[r2SCAN+rVV10] Rb6HgS4 in P63mc: calculated band-gap energy = 1.89 eV
[Boltzmann equation in r2SCAN] lithium beryllium arsenide (LiBeAs) in P4/nmm, tetragonal, temperature: 300, grain: 50: κl,avg (300 K, phonon BTE, r2SCAN) = 8.63 W m-1 K-1, lowest principal lattice thermal conductivity at room temperature from the phonon Boltzmann equation with r2SCAN force constants = 4.81 W m-1 K-1, ratio of maximum to minimum directional lattice thermal conductivity at room temperature from the Boltzmann transport equation with the r2SCAN functional = 2.19, r2SCAN BTE mode-averaged phonon linewidth normalized by frequency at room temperature = 2.9 %, ratio of coherence conductivity κc to total lattice thermal conductivity κL at room temperature (BTE with the r2SCAN functional) = 2 %, r2SCAN lattice thermal conductivity at room temperature for a grain size of 50 nm = 5.1 W m-1 K-1
[HSE06] MoO2Cl2 in Fmm2: calculated band-gap energy = 3.27 eV
[r2SCAN+rVV10] ZnNbOCl₄ in Cm, monoclinic: calculated lowest direct bandgap = 1.10 eV
[vdW-DF3-opt2] Th2OsC2 in I4/mmm: cell volume per atom = 18.1 A^3/atom
[GW (G0W0 from r2SCAN)] NaLuSn in F-43m: calculated band-gap energy = 1.26 eV
[r2SCAN+rVV10] TlCoTe2 in P-3m1: net magnetization = 0.00 μB/atom
[r2SCAN+D4] La₂GeI₂ in R3̄m, rhombohedral: crystal density = 5.26 g/cm^3, ΔE vs. competing phases = -20 meV atom⁻¹
[r2SCAN] AgCd(NO₂)₃ in C2, monoclinic: ΔE vs. competing phases = 160 meV atom⁻¹
[HSE06] GeSe in Cmc21: calculated band-gap energy = 0.97 eV [observed: GeSe (Pnma): band gap 1.08 eV (powder, optical reflectance)]
[r2SCAN] Ba₂Nb₃SbO₁₂ in P1, triclinic: cell volume per atom = 13.9 A^3/atom
[r2SCAN] roquesite (CuInS₂): optical permittivity ε_opt = 9.21, lowest optical phonon frequency = 72 cm-1, highest Γ-point phonon frequency including LO–TO splitting = 339 cm-1, highest principal index of refraction = 3.05, mean Born effective charge Z* of indium = 2.90 e [observed: electronic permittivity 6.3 (298 K, from refractive index squared)]
[r2SCAN] BaAuPb3 in I4mm: electrical resistivity due to phonon scattering at room temperature along the least resistive direction = 21.67 μΩ·cm
[r2SCAN+rVV10] sodium iridium sulfide (NaIrS₂) in R3̄m, rhombohedral: crystal density = 6.63 g/cm^3, ΔE vs. competing phases = 14 meV atom⁻¹, cohesive energy Ec = 4.56 eV/atom
[anisotropic Eliashberg theory in r2SCAN] calcium yttrium aluminum silicide (CaYAl₂Si₂) in P6̄m2, hexagonal: anisotropic Eliashberg Tc (r2SCAN) = 1.8 K
[r2SCAN+rVV10] malayaite (CaSnSiO₅): calculated band-gap energy = 4.29 eV